Ni2AsBr (P-6m2), on the lattice of Ni2PBr by PBEsol -> calculated band gap 0.00 eV
SnHfS$_2$Se$_2$, free-standing 2D crystal, strained +1.5% along both in-plane axes by PBE -> vacuum work function 6.01 eV
SrLuCuS3 (Cmcm) by r2SCAN -> average volume per atom 21.1 Å3/atom [observed: volume = 21.15 Å³/atom (298 K, diffraction)]
Hf$_3$ZrSi$_4$ (Pmm2, orthorhombic) by LDA -> average volume per atom 16.8 Å3/atom
zinc-blende iron mononitride (F$\bar{4}$3m, cubic), +1.6% uniaxial deformation along [110] by PBEsol (remark: without LO-TO splitting) -> highest Γ-point phonon frequency 649 cm-1
beta-brass (CuZn) by PET-OMat-S (machine-learned potential) (remark: without LO-TO splitting) -> highest Γ-point phonon frequency 195 cm-1
Zr2TiGeO8 (Cm), +2% biaxial strain in the (100) plane by r2SCAN -> average volume per atom 13.5 Å3/atom
RuAl2 (I4/mmm) by SevenNet-0 (machine-learned potential) (remark: without LO-TO splitting) -> highest Γ-point phonon frequency 343 cm-1
Sb$_2$Ga$_2$PAs$_3$ (R3m, rhombohedral) by r2SCAN (remark: doubtful: it includes the strain energy of another functional's geometry) -> enthalpy of formation -0.02 eV/atom
InBiSb$_2$Te$_6$, free-standing 2D crystal, strained -1.2% along both in-plane axes by PBE+D3 -> calculated band gap 0.29 eV
SnZrS$_4$, free-standing 2D crystal, -1% in-plane uniaxial strain perpendicular to the shortest lattice vector by LDA -> E$_{vac}$ − E$_{VBM}$ 6.64 eV
AgInCl2 (R-3m) by PBEsol -> average volume per atom 24.5 Å3/atom
Ag$_3$FBr$_2$ (P$\bar{3}$m1, trigonal) by RPBE (remark: without LO-TO splitting) -> highest Γ-point phonon frequency 177 cm-1
LaTm (P$\bar{6}$m2, hexagonal) by MACE-MPA-0 (machine-learned potential) -> G$_H$ 15.04 GPa, Hill-averaged Young's modulus 39.41 GPa, elastic stiffness coefficient c$_{11}$ 51.23 GPa, elastic stiffness coefficient c$_{12}$ 26.06 GPa, elastic stiffness coefficient c$_{13}$ 22.15 GPa, elastic stiffness coefficient c$_{33}$ 70.34 GPa
Nb$_3$TaO$_8$ (C2/m, monoclinic), +2% uniaxial deformation along [100] by MACE-MPA-0 (machine-learned potential) -> energy difference ΔE with respect to the unstrained lattice 2.078 meV atom⁻¹, longitudinal stress in uniaxial tension (+) or compression (−) 2.840 GPa
CrLi$_6$Na$_2$O$_6$ (P6$_3$cm, hexagonal) by PBE+U -> highest spin magnetic moment among all atomic sites 1.960 μ_B
tungsten disulfide, free-standing 2D crystal, +3% uniaxial strain along the shortest lattice vector by LDA -> E$_{vac}$ − E$_{VBM}$ 5.82 eV
zinc-blende cadmium sulfide by LDA (remark: doubtful: it includes the strain energy of another functional's geometry) -> energy difference ΔE with respect to the wurtzite phase 0.63 meV atom⁻¹
ZrMo2N3 (P6322), +1.2% biaxial strain in the (11-20) plane by LDA -> cell length c 5.773 Å, ρ 8.588 g/cc, mean nearest-neighbour (NN) spacing 2.181 Å, shortest Mo nearest-neighbour distance 2.161 Å, first-shell Mo bond distance (max.) 2.242 Å, (11$\bar{2}$0) out-of-plane strain -1.115 %
LaZnKH$_6$ (P3m1, trigonal), shear strain of +1.5% between the [0001] and [1$\bar{1}$00] directions by PBE0@PBE -> calculated minimum direct band gap 3.815 eV
w-boron nitride (P6$_3$mc, hexagonal), -3% biaxial strain in (10$\bar{1}$0), no Poisson relaxation by PBEsol (remark: without LO-TO splitting) -> highest Γ-point phonon frequency 1170 cm-1 [observed: unstrained BN (hexagonal, P63/mmc): highest zone-centre phonon = 1370 cm⁻¹ (Lorentz oscillator parameters from literature infrared data)]
GeW$_2$ (I4/mmm, tetragonal) by PBE -> incompressibility 229 GPa
epsilon-iron monosilicide (P2$_1$3, cubic), -4.5% uniaxial deformation along [111] by SevenNet-0 (machine-learned potential) -> lowest optical phonon frequency at Γ (imaginary shown as negative) 98.97 cm-1
MoAg (Cmmm), +2% uniaxial strain along [001], other dimensions held by LDA -> density of electronic states g(E) within roughly 0.2 eV on either side of the Fermi level 0.684 states/eV per atom, average Fermi velocity 5.538 10⁵ m/s
Ni$_3$Pd$_3$Mn$_2$ (P$\bar{4}$m2, tetragonal) by PBE -> density of electronic states g(E) within roughly 0.2 eV on either side of the Fermi level 0.872 states/eV per atom, spin polarization near the Fermi level -33.41 %, highest spin magnetic moment among all atomic sites 3.748 μ_B
In3GaTe4 (I422) by MACE-MPA-0 (machine-learned potential) -> lowest optical phonon frequency at Γ (imaginary shown as negative) -30.50 cm-1
MoWS$_4$, free-standing 2D crystal, +1.6% uniaxial strain along the shortest lattice vector by Stillinger-Weber (force field) -> energy difference ΔE with respect to the unstrained lattice 2.420 meV atom⁻¹, uniaxial membrane stress (negative in compression) 1.701 N/m
VTa$_5$N$_6$ (P$\bar{6}$2m, hexagonal) by optB88-vdW -> calculated band gap 0.00 eV
In$_2$B (Pnnm, orthorhombic) by PET-MAD-S 1.6 (machine-learned potential) -> enthalpy of formation 0.55 eV/atom
layered LiCoO2 (R-3m) by LDA -> average volume per atom 7.7 Å3/atom [observed: volume = 8.06 Å³/atom (diffraction)]
PdPtSi$_2$ (Pmc2$_1$, orthorhombic) by PBEsol -> average volume per atom 14.8 Å3/atom
AlAgSeS (I2$_1$2$_1$2$_1$, orthorhombic) by MACE-MPA-0 (machine-learned potential) -> enthalpy of formation -0.69 eV/atom